PET-OMat-S (machine-learned potential) run on EuGeN2 in P3m1 finished: volume = 16.3 Å³/atom
GGA-PBE run on Mn-Co-Pd compound Mn2CoPd in P4/mmm, #123 finished: lattice constant a = 2.969 Å, lattice constant c = 6.119 Å, density = 8.473 g/cm³, mean distance to the nearest neighbour = 2.559 Å
LAK run on Sn5Te4 in I4/mmm finished: density of states within about 0.2 eV of the Fermi level = 0.367 states/eV per atom
SevenNet-l3i5 (machine-learned potential) run on TaVTe2 in R-3m (remark: doubtful: it relaxed to a cell whose proportions differ from the given one's by over 8%; without LO-TO splitting) finished: top optical phonon = 161 cm-1
GGA-PBE run on NbN in I41md finished: lowest optical phonon at the zone centre (negative if imaginary) = 216.7 cm⁻¹
DFT-LDA run on Si6C5Ge in P3m1, #156 finished: volume = 12.0 Å³/atom
GGA-PBE run on Y4Fe16B3C in P-6m2, #187 finished: lattice constant a = 5.065 Å, lattice constant c = 13.92 Å
PBE+D3(BJ) run on ordered In0.5Ga0.5Se in P-3m1, #164, -1.2% biaxial strain in the (0001) plane finished: calculated band gap = 0.65 eV
GGA-PBE run on Ruddlesden-Popper Sr2ZrO4 in I4/mmm, #139 finished: volume = 16.0 Å³/atom
PET-OMat-S (machine-learned potential) run on Ni2PAsS2 in P21 finished: energy of formation = -0.35 eV/atom
DFT-LDA run on zinc-blende cadmium sulfide in F-43m, #216 finished: mean electron mass = 0.11 m_e; vs lab value: CdS (P63mc): electron mass 0.2 m_e (0 K)
GGA-PBE run on copper zinc indium antimonide CuZnInSb2 in Pmmm, #47 finished: volume = 23.7 Å³/atom
GGA-PBEsol run on PbCd2S2Se in P3m1, #156 finished: mean electron mass = 0.24 m_e
PBE0@PBE run on tungsten dichloride dioxide (WO2Cl2) in Pmc21, #26, -3% uniaxial strain along [100] finished: calculated band gap = 3.97 eV; vs lab value: unstrained WO2Cl2 (Cc): band gap 2.8 eV (UV-vis diffuse reflectance)
optB88-vdW run on Ti4InAlO2 in P-6m2 finished: density of states within about 0.2 eV of the Fermi level = 0.672 states/eV per atom
GGA-PBEsol run on Ni3Ag3Sn2 in Pm, +1% biaxial strain in the (001) plane finished: calculated band gap = 0.00 eV
GGA-PBEsol run on lithium orthotantalate (Li3TaO4) in Pmn21, #31 finished: lowest optical phonon at the zone centre (negative if imaginary) = 86.78 cm⁻¹, mean electronic relative permittivity = 3.197, long-wavelength refractive index (mean over directions) = 1.788
r²SCAN run on Ru-Cu-Al compound Ru8CuAl7 in I4/mmm, #139, +1.5% biaxial strain in the (001) plane finished: density of states within about 0.4 eV of the Fermi level = 0.812 states/eV per atom, energy relative to the unstrained cell = 6.239 meV/atom, mean in-plane stress, positive in tension = 4.936 GPa
MEAM (force field) run on FeCo3 in P4/mmm, +2% biaxial strain in the (100) plane finished: energy relative to the unstrained cell = 10.75 meV/atom, mean in-plane stress, positive in tension = 7.083 GPa
GGA-PBE run on lead tin chloride PbSnCl4, sheet, +1% uniaxial strain along a shortest lattice vector finished: electron affinity = 4.36 eV
B3PW91 run on SnPbSSe in Pm, #6, -2.25% uniaxial strain along [010] finished: calculated band gap = 1.38 eV
PET-OMat-S (machine-learned potential) run on Cu-Rh-Al compound CuRhAl2 in P4/mmm, #123 finished: energy of formation = -0.64 eV/atom
GGA-PBEsol run on Ga2AlBAs4 in P3m1, -1.5% uniaxial strain along [1-100] finished: calculated band gap = 0.00 eV
DFT-LDA run on ordered Ge0.25Sn0.75C in Pmm2, #25 finished: density of states within about 0.2 eV of the Fermi level = 0.272 states/eV per atom
GGA-PBE run on silver phosphate (Ag3PO4) in C2/c, #15, -1% biaxial strain in the (010) plane finished: lattice constant a = 10.16 Å, lattice constant b = 5.067 Å, lattice constant c = 9.974 Å, density = 6.048 g/cm³, mean distance to the nearest neighbour = 1.825 Å, shortest distance from P to its first shell of neighbours = 1.563 Å; vs lab value: unstrained Ag3PO4 (cubic, P-43n): density 6.37 g/cm³ (298 K)
MACE-MPA-0 (machine-learned potential) run on Li5HfNAs2 in P4/mmm, #123 finished: shear modulus (Hill average) = 48.70 GPa, Young's modulus (Hill average) = 119.8 GPa, elastic constant C11 = 147.7 GPa, elastic constant C12 = 25.07 GPa, elastic constant C13 = 29.66 GPa, elastic constant C33 = 212.3 GPa
RPBE run on ordered NiGe0.5Si0.5 in P21/m, #11, -0.8% biaxial strain in the (100) plane finished: volume = 13.2 Å³/atom
PET-OMAD-S (machine-learned potential) run on chalcopyrite zinc germanium arsenide finished: volume = 22.4 Å³/atom; vs lab value: volume 22.40 Å³/atom (diffraction)
GGA-PBEsol run on silver copper oxide AgCu3O2 in Cmce, #64 finished: volume = 13.8 Å³/atom
r2SCAN+rVV10 run on CdI2-type platinum diselenide (remark: doubtful: it relaxed to a cell whose proportions differ from the given one's by over 8%) finished: density of states within about 0.2 eV of the Fermi level = 0.110 states/eV per atom
MS2 run on lead tin oxide PbSnO2, sheet, +1% uniaxial strain in its plane, at right angles to a shortest lattice vector finished: mean electron mass = 0.49 m_e
r2SCAN+rVV10 run on Au2AgSn in P-6m2 finished: density of states within about 0.2 eV of the Fermi level = 0.489 states/eV per atom, mean Fermi velocity = 7.994 10⁵ m/s